DFT results

compound; symmetry; method; calculated band gap [eV]; observed
Pb2 Po1 Se1; R-3m; r²SCAN; 0.7; -
Gd2S3-type yttrium sesquioxide; -; DD-r2SCANH with spin-orbit coupling; 5.2; Y2O3 (bixbyite, Ia-3): band gap = 5.5 eV
Ga1 Li1 O3 Zn1; Cmc2₁; HSE; 3.9; -
HgBr; I4/mmm; HSE06+D3; 2.8; -
In2 S1 Se2; R3m; rev-vdW-DF2; 0.1; -
B2 F4 H4 Na2; C2; HSE; 7.9; -
Ge1 O6 Si2; P2₁/c; r²SCAN; 5.2; -
germanium(II) telluride; Pnma; HSE; 0.5; GeTe (amorphous): optical gap = 0.7 eV (298 K, Tauc gap)